LaRhAsO (P4/nmm) by r²SCAN → magnetisation μ<sub>0M</sub> 0.046 T, spin polarization at E<sub>F</sub> 39 %
DyFeO3 (Pnma) by r2SCAN+U (remark: 4f levels left out) → theoretical energy gap 2.68 eV; vs experiment: DyFeO3 (Pnma): band gap 2.1 eV (nanostructure)